DFT results

Within r²SCAN+U, Li₂FeSiO₄ (I-4, #82) is found to have an atomic volume of 10.4 Å³/atom. As measured, Li2FeSiO4 (Pmn21) has a volume of 10.44 Å³/atom (diffraction).
Within r²SCAN, Rb2KSc(BO3)2 (P-3m1) is found to have an ion-clamped dielectric constant (r²SCAN) of 2.97.
Within GGA-PBE, NaAlGe (P4/nmm, #129) is found to have an E_f of -0.20 eV/atom.
Within HSE, CsBr₃ (I4/mcm, #140) is found to have a computed minimum direct energy gap of 3.08 eV.
Sc₅FeSb₃ (P6₃/mcm, #193) was studied in r²SCAN, where its magnetic moment equals 0.01 μB/atom.
Within r²SCAN, Na₂ZrSnS₄ (Cmmm, #65) is found to have a magnetic moment of 0.00 μB/atom.
YBiAl₃Se₅ (P-31m, #162) was studied in r²SCAN+rVV10 (remark: the crystal is unstable), where its energy cost of selenium loss to the elemental solid equals 1.39 eV per Se atom.
CaYCu₄ (Imm2, #44) was studied in the RPA on formation and cohesion (on PBEsol's orbitals), where its atomisation energy per atom within the random phase approximation (RPA) equals 3.24 eV/atom and its ACFDT-RPA formation energy equals -0.17 eV/atom.
Within r²SCAN, LaMn2TaO6 (P42/n) is found to have an E_f of -2.86 eV/atom.
CrMnAlC (P6₃mc, #186) was studied in GGA-PBEsol, where its density equals 5.62 g/cm3 and its DOS(EF) equals 0.60 per eV per atom.
BeCO3 (P212121) was studied in r²SCAN, where its E_f equals -2.03 eV/atom. In the lab, BeCO3 (phase not stated) shows a formation enthalpy of -1025.1 kJ/mol (298.15 K).
Cs₄Nb₂O₇ (P-3m1, #164) was studied in r²SCAN+rVV10, where its density equals 4.52 g/cm3, its signed distance to the hull of all other phases (positive above) equals 71 meV/atom and its energy of cohesion equals 5.30 eV/atom.
NaBa₂As (R-3m, #166) was studied in HSE, where its computed band gap Eg equals 0.00 eV.
Zr₃Ti₂Bi₃ (P6₃/mcm, #193) was studied in r²SCAN, where its computed band gap Eg equals 0.00 eV.
Within r²SCAN, Ir2S3 (R-3c) is found to have a computed band gap Eg of 1.35 eV.
Within G₀W₀@r²SCAN (with r²SCAN's spin-orbit coupling added), Tl₂SnS₃ (C2/m, #12) is found to have a computed spin-orbit-corrected G0W0 minimum direct gap of 1.86 eV and a computed ΔEg (direct minus fundamental, SOC-corrected G0W0) of 0.22 eV.